Calculated properties

[vdW-DF3-opt2] Cr1 Cs2 O4 in Pnma, orthorhombic: volume = 20.7 A^3/atom; vs observed: volume 20.71 Å³/atom (diffraction)
[vdW-DF3-opt2] O'3-NaNiO2: effective isotropic shear modulus μ = 69.4 GPa, Young's modulus of a randomly oriented polycrystal = 175 GPa, isotropic Poisson's ratio = 0.260, elastic tensor component C11 = 174 GPa, elastic tensor component C12 = 96.3 GPa, elastic tensor component C13 = 63.0 GPa